{"compound": "HfNbPt2Ge2", "space_group": "Pmn2_1", "method": "r²SCAN", "formation energy [eV/atom]": -0.78}
{"compound": "ordered Zn0.5Cd0.5CN2", "space_group": "R-3m", "system": "2:2 superlattice", "method": "HSE03", "calculated band gap [eV]": 3.28}
{"compound": "ScTaIr2Sb2", "space_group": "Pmn2_1", "method": "PET-MAD-S 1.6 (machine-learned potential)", "shear modulus (Hill average) [GPa]": 62.47, "Young's modulus (Hill average) [GPa]": 162.9, "highest zone-centre vibration of the computed cell [cm⁻¹]": 249.6, "Poisson's ratio (Hill average)": 0.304, "longitudinal speed of sound in a polycrystal [km/s]": 4.375, "transverse speed of sound in a polycrystal [km/s]": 2.322}
{"compound": "KGdS2", "space_group": "R-3m", "method": "GGA-PBEsol", "volume [Å³/atom]": 25.6, "expt.": "volume 26.29 Å³/atom (293 K, diffraction)"}
{"compound": "ordered FeCo2Al0.5Ga0.5", "space_group": "P4/nmm", "system": "2:2 superlattice", "method": "r²SCAN", "magnetic moment [μB/atom]": 1.27}
{"compound": "Hf6FeSe2", "space_group": "P-62m", "method": "GGA-PBEsol", "formation energy [eV/atom]": -0.66}
{"compound": "Y4Zn2MgAl", "space_group": "P4/mmm", "system": "1 + 1 superlattice", "method": "PET-OMAD-S (machine-learned potential)", "volume [Å³/atom]": 23.2}
{"compound": "ZrTiGe", "space_group": "P4/nmm", "method": "PET-OMAD-S (machine-learned potential)", "formation energy [eV/atom]": -0.82}
{"compound": "K2Na2PoTe", "space_group": "P4mm", "system": "1:1 superlattice", "method": "GGA-PBEsol", "remark": "doubtful", "hole mass (harmonic mean over directions) [m_e]": 0.554}
{"compound": "BaAuSn", "space_group": "Pnma", "method": "HSE", "formation energy [eV/atom]": -0.70}
{"compound": "Zr2CN", "space_group": "P4/mmm", "system": "1:1 superlattice", "method": "HSE03", "calculated band gap [eV]": 0.00}
{"compound": "NbW2Al", "space_group": "P4/mmm", "method": "GGA-PBEsol", "formation energy [eV/atom]": 0.08}